PBE+U gives Cs2VO3F in Pnma, No. 62 a formation energy of -2.56 eV per atom.
PBEsol gives O3-NaRhO2 (+1.5% (0001) biaxial strain, out-of-plane dimension fixed) a static relative permittivity of 10.9.
PBE predicts that Cr4GaS8 in F-43m has a calculated band gap of 0.00 eV.
LDA predicts that ScGe2SbTe5 in P3m1 has a volume per atom of 27.6 A^3/atom.
HSE06 gives BaSrZr2O6 in Amm2, No. 38 a calculated direct band gap of 5.188 eV.
LDA gives CuAl3 in P4/mmm, No. 123 a density of electronic states g(E) within roughly 0.2 eV on either side of the Fermi level of 0.284 states/eV per atom, an average Fermi velocity of 10.56 10⁵ m/s, a G_VRH of 53.89 GPa, a VRH Young's modulus of 137.3 GPa, an energy relative to the C2/m phase of -46.26 meV per atom and a Voigt-Reuss-Hill Poisson ratio ν_VRH of 0.274.
PBEsol predicts that InGaAl2N4 in P-42m, No. 111 (+1.6% strain along the [001] axis, no transverse cell relaxation) has an electron band mass of 0.20 m0.
LAK predicts that Mg5AgAuZn5 in Pm, No. 6 (-0.5% (010) biaxial strain) (remark: doubtful: the average over energy may be far from the value at the Fermi level itself, and can even change the other way) has a density of electronic states g(E) within roughly 0.4 eV on either side of the Fermi level of 0.291 states/eV per atom.
PBEsol gives AuC6 in P6/mmm, No. 191 (under an applied pressure of 3 GPa) a volume per atom of 11.2 A^3/atom.
PBEsol gives FeCoPdNi in Pmmm (-1.5% uniaxial strain along [010]) a unit-cell edge length a of 3.598 Å, a unit-cell parameter b of 3.533 Å, a unit-cell parameter c of 3.704 Å, a density ρ of 9.870 g/cm^3, an average nearest-neighbor distance of 2.521 Å and a shortest Pd–neighbor distance in the first coordination shell of 2.521 Å.
AM05 gives Mn2Co2N in P4/mmm, No. 123 (-2% (110) biaxial strain) a density of electronic states g(E) within roughly 0.2 eV on either side of the Fermi level of 1.317 states/eV per atom, a spin polarisation near the Fermi level of 15.34 % and a largest local magnetic moment (spin contribution) of 1.762 μB.
PBE+U gives Rb3GdB2O6 in Pnnm, No. 58 a net magnetic moment μ of 0.58 Bohr magnetons per atom.
optB88-vdW gives SrAl2SnO6 in P4/mmm a density of electronic states g(E) within roughly 0.2 eV on either side of the Fermi level of 0.242 states/eV per atom.
rev-vdW-DF2 predicts that CuMnSb in I-4m2, No. 119 has a largest local magnetic moment (spin contribution) of 3.871 μB. In the lab, CuMnSb (cubic half-Heusler, F-43m) shows an ordered moment of 3.9 μB (for Mn).
PBEsol predicts that Li2AgF6 in Cmmm, No. 65 has a density ρ of 3.897 g/cm^3, an average nearest-neighbor distance of 1.948 Å, a unit-cell edge length a of 6.373 Å, a unit-cell parameter b of 6.606 Å and a unit-cell parameter c of 9.544 Å.
PBE predicts that MnP2FeO6 in R3, No. 146 (-1% (0001) biaxial strain) has a unit-cell edge length a of 5.567 Å, a unit-cell parameter c of 17.20 Å, a density ρ of 2.900 g/cm^3, an average nearest-neighbor distance of 1.658 Å, a shortest Mn–neighbor distance in the first coordination shell of 2.025 Å and a maximum distance from Mn to its first-shell neighbors of 2.025 Å.